We ran optB88-vdW on the (11-20) face of Co2PtNiCu4 (P3m1) (6.4 Å film) and found that its E_vac − EF is 4.5 eV.
When the (110) face of Ti3RhPt2 (P4/mmm) (8.0 Å film) is calculated with HSE06 hybrid DFT, the E_vac − EF is 4.1 eV.
When Ti2Ni2Ag (P4/mbm) is calculated with GAM, the density of states within about 0.4 eV of the Fermi energy is 1.057 states/eV per atom.
When Mg_Mo in A15 Mo3Sn (1 in 24) is calculated with HSE06 hybrid DFT, the substitution energy E_sub is 0.8 eV.
We ran MEAM (force field) on the (100) face of Co5NiAl6 (P2/m) (18.0 Å film) and found that its surface energy is 1.6 J/m2.
When a sheet of ScOCl (Pmmn) (1 layer) is calculated with rVV10, the cleavage energy Ecl is 0.2 J/m2.
We ran HSE06 hybrid DFT on KHBr2 (I4/mcm) and found that its length of lattice vector a is 7.420 angstrom, its lattice parameter c is 8.394 angstrom, its crystal density is 2.873 g/cm^3, its average distance from each atom to its closest neighbor is 2.145 angstrom and its minimum distance between any two atoms is 1.699 angstrom.
We ran HSE06 hybrid DFT on δ′-Ti2N (I41/amd) and found that its density of states within about 0.2 eV of the Fermi energy is 0.288 states/eV per atom.
We ran DFT-LDA on Ba_K in KTlCl2 (R3m) (1 in 7) (remark: doubtful: it includes the strain energy of another functional's geometry) and found that its substitution energy E_sub is -0.5 eV.
When a 2D sheet of TlCuSe (P4/nmm) (1 layer) is calculated with rev-vdW-DF2, the ΔHf is -0.1 eV per atom.
Measurements on Ni3Fe (Pm-3m) find a volume of 11.14 Å³/atom (diffraction). When Ni3Fe (R-3m) is calculated with PET-OMat-S (machine-learned potential), the volume is 11 Å3/atom.
We ran r2SCAN meta-GGA on neutral V_Ga (site 6 of 7) in Ga7P6Sb (R3m) (42-atom cell) (remark: doubtful) and found that its net spin magnetisation per cell is 1.001 μB and its highest spin magnetic moment among all atomic sites is 0.129 μB.
When Cd_In in D022 Pd3In (1 in 8) is calculated with HSE06 hybrid DFT, the density of states within about 0.4 eV of the Fermi energy is 0.303 states/eV per atom.
When the (11-20) face of Mg2Cd3S3Te2 (R3m) (8.5 Å film) is calculated with HSE06 hybrid DFT, the CBM depth below vacuum is 3.6 eV.
When neutral V_W (next to 4 Mo and 4 W) in NbW3Mo2 (P4/mmm) (24-atom cell, from the pure elements) is calculated with r2SCAN+D3(BJ)+SOC (remark: doubtful: it includes the strain energy of another functional's geometry), the formation enthalpy is 4.6 eV.
We ran r2SCAN meta-GGA on the (0001) face of VPt3 (P63/mmc) (4.5 Å film) and found that its magnetic moment per atom is 0.3 μB per atom.
We ran DFT (PBEsol) on Zn_As in Ag3AsS4 (silver thioarsenate) (Pmn21) (1 in 4) and found that its substitution energy E_sub is 0.5 eV.
When Mg2IrZn2 (C2/c) is calculated with HSE06 hybrid DFT (remark: doubtful: it includes the strain energy of another functional's geometry), the ΔHf is -0.3 eV per atom.
We ran r2SCAN meta-GGA on the (100) face of Sr2Sb (I4/mmm) (7.4 Å film) and found that its surface energy is 0.6 J/m2.
When B_C in Ti3PtC2 (P63/mmc) (1 in 16) is calculated with r2SCAN+D3(BJ)+SOC (remark: doubtful: it includes the strain energy of another functional's geometry), the substitution energy E_sub is 1.4 eV.
We ran DFT-LDA on the (110) surface of Nb5Pd4Au (P4/mmm) (7.9 Å film) and found that its computed bandgap energy is 0.0 eV.
We ran SCAN+rVV10 on neutral Ti_Rh in TiRhP (P31m) (27-atom cell, from the pure elements) (remark: doubtful: it includes the strain energy of another functional's geometry) and found that its formation enthalpy is 0.2 eV.
When the (100) surface of Sc2Cu2In (P4/mbm) (14.3 Å film) is calculated with r2SCAN meta-GGA, the E_vac − EF is 3.4 eV.
When Nb2Mn3Pd (P63/mmc) is calculated with r2SCAN+rVV10+SOC, the density of states within about 0.4 eV of the Fermi energy is 0.875 states/eV per atom.
When the (001) surface of KAs (P212121) (17.3 Å film) is calculated with r2SCAN meta-GGA, the computed bandgap energy is 1.1 eV.
When a neutral Ge vacancy (site 7 of 13) in Sn3Ge13 (Cm) (48-atom cell) is calculated with DFT-LDA (remark: doubtful: a label or description may not fit the structure that was computed), the density of states within about 0.4 eV of the Fermi energy is 0.176 states/eV per atom.
We ran r2SCAN meta-GGA on ZrSc2RhCu2Al3 (Amm2) and found that its average distance between Sc and its 15 nearest neighbours is 3.109 angstrom.
We ran DFT (PBEsol) on CdBe2HgTe4 (I-42m) and found that its vt (polycrystal) is 1.888 km/s and its Debye temperature (elastic) is 207.5 K.
We ran MACE-MPA-0 (machine-learned potential) on Ir2MgAl (P4/mmm) and found that its bulk modulus B0 is 203 GPa.
We ran optB88-vdW on the (11-20) face of Pt2NiCu5 (R3m) (6.6 Å film) and found that its magnetic moment per atom is 0.1 μB per atom.
When Ti6W3CoNi2 (Cmmm) is calculated with r2SCAN meta-GGA (remark: doubtful: the cells may be in different spin or electronic states, so their differences needn't come from the stated change), the crystal density is 9.615 g/cm^3.
When a 2D sheet of Hf2SeTe3 (Pm) (1 layer) is calculated with r2SCAN+D3(BJ), the E_vac − EF is 4.8 eV.